{"compound": "RbMnP3O9", "space_group": "R3", "method": "PBE+U", "lattice parameter along the a axis [Å]": 10.67, "c [Å]": 7.254}
{"compound": "In3AlGa2P6", "space_group": "P31m", "system": "+2% (0001) biaxial strain, out-of-plane dimension fixed", "method": "optB86b-vdW", "hole conductivity effective mass (directional harmonic mean) [m_0]": 0.211}
{"compound": "HfNbC2", "space_group": "P4/mmm", "method": "DFT (LDA)", "electronic density of states near the Fermi level (within about 0.2 eV) [states/eV per atom]": 0.294, "mean Fermi velocity ⟨vF⟩ [10⁵ m/s]": 7.139}
{"compound": "GaSe", "system": "free-standing 2D crystal, at the lattice parameters of GaTe", "method": "DFT-HSE06", "ionization potential (IP) [eV]": 6.16}
{"compound": "InTe2", "space_group": "P-3m1", "system": "-1% biaxial strain in the (001) plane", "method": "DFT-PBE", "lattice parameter along the a axis [Å]": 4.339, "c [Å]": 5.619, "density [g cm⁻³]": 6.707, "mean nearest-neighbour distance [Å]": 3.012, "minimum distance from In to its nearest neighbors [Å]": 3.012, "longest In–X distance (X = first-shell neighbor) [Å]": 3.012}
{"compound": "InAlO3", "space_group": "R32", "system": "ε_biax = -1% in the (10-10) plane", "method": "SevenNet-l3i5+D3(BJ) (machine-learned potential)", "E_strain [meV per atom]": 2.147, "⟨σ∥⟩ (tension positive) [GPa]": -3.203}
{"compound": "WTiCN", "space_group": "R3m", "method": "PET-OMat-S (machine-learned potential)", "average volume per atom [Å3/atom]": 10.2}
{"compound": "B2 MgAg", "space_group": "Pm-3m", "system": "at 4 GPa", "measured": "MgAg (Pm-3m) at ambient pressure: volume = 16.85 Å³/atom (diffraction)", "method": "SCAN", "average volume per atom [Å3/atom]": 16.7}
{"compound": "Sr2HfRuO6", "space_group": "I4/m", "system": "+0.8% uniaxial strain along [100]", "method": "DFT-PBEsol", "electronic density of states near the Fermi level (within about 0.2 eV) [states/eV per atom]": 0.269, "spin polarization P close to the Fermi level [%]": -92.09, "maximum local spin moment [μ_B]": 1.382, "E_strain [meV per atom]": 0.444, "axial stress under uniaxial loading (tensile positive) [GPa]": 1.618}
{"compound": "KLaZr2Se6", "space_group": "P4/mmm", "system": "at p = 4.5 GPa", "method": "DFT-PBEsol", "calculated Eg [eV]": 0.00}
{"compound": "LaY3O6", "space_group": "Pm", "method": "PBE0", "calculated Eg [eV]": 6.21}
{"compound": "NbWO5", "space_group": "I4mm", "system": "at p = 20 GPa", "method": "SevenNet-0 (machine-learned potential)", "average volume per atom [Å3/atom]": 14.3}
{"compound": "SnSi6C3", "space_group": "Cm", "method": "DFT-r2SCAN", "electronic density of states near the Fermi level (within about 0.2 eV) [states/eV per atom]": 0.195}
{"compound": "L10 FeNi", "space_group": "P4/mmm", "measured": "volume = 11.49 Å³/atom (diffraction)", "method": "DFT (LDA)", "average volume per atom [Å3/atom]": 10.3}
{"compound": "Ge4SSe3", "space_group": "Pm", "system": "ε = +1% along [010], all other strain components zero", "method": "r2SCAN+rVV10", "calculated minimum vertical band gap [eV]": 1.248}
{"compound": "Cs3YBr6", "space_group": "Fm-3m", "method": "DFT-PBEsol", "average volume per atom [Å3/atom]": 45.1}
{"compound": "CoNiSi4", "space_group": "R-3m", "method": "DFT (LDA)", "lattice parameter along the a axis [Å]": 3.750, "c [Å]": 18.41, "density [g cm⁻³]": 5.110, "mean nearest-neighbour distance [Å]": 2.279}
{"compound": "TaW6N7", "space_group": "R-3", "method": "DFT-r2SCAN", "remark": "doubtful: the average over energy may be far from the value at the Fermi level itself, and can even change the other way", "electronic density of states near the Fermi level (within about 0.4 eV) [states/eV per atom]": 0.370}
{"compound": "TiCl4", "space_group": "P2/c", "measured": "TiCl4 (phase not stated): density = 2.06 g/cm³ (194 K, solid)", "method": "r2SCAN+D3(BJ)", "density [g cm⁻³]": 2.573, "mean nearest-neighbour distance [Å]": 2.253, "lattice parameter along the a axis [Å]": 6.093, "lattice parameter b [Å]": 7.150, "c [Å]": 5.921, "∠(a, c) of the conventional cell [degrees]": 108.4}
{"compound": "Ca3BaO", "space_group": "Pm-3m", "method": "revTPSS", "electronic density of states near the Fermi level (within about 0.2 eV) [states/eV per atom]": 0.659}
{"compound": "CdZnP2S6", "space_group": "C2", "system": "ε_biax = +1% in the (001) plane", "method": "PBE+D3(BJ)", "longest Zn–X distance (X = first-shell neighbor) [Å]": 2.579, "ε⊥ (normal to the (001) plane) [%]": -0.395}
{"compound": "trigonal Te", "space_group": "P3121", "system": "uniaxial [1-100] strain of +1.5%", "method": "DFT-PBEsol", "lowest zone-centre optic mode frequency (negative when imaginary) [1/cm]": 80.69}
{"compound": "TaNb3V2N6", "space_group": "P3m1", "method": "DFT-PBE", "calculated Eg [eV]": 0.00}
{"compound": "TaVO5", "space_group": "Pmn21", "method": "PET-OMAD-S+D3(BJ) (machine-learned potential)", "remark": "without LO-TO splitting", "top zone-centre optical mode [1/cm]": 1006}